Computed values

| Crystal | Symmetry | Case | Functional | Volume [Å³ per atom] | experimental value |
|---|---|---|---|---|---|
| Ti3GeO | Pm-3m | - | DFT (r2SCAN) | 14 | - |
| C22H14N2 | P21/c | at 1.5 GPa | rVV10 | 8 | C22H14N2 (P21/c) at ambient pressure: volume 9.59 Å³/atom (293 K, diffraction) |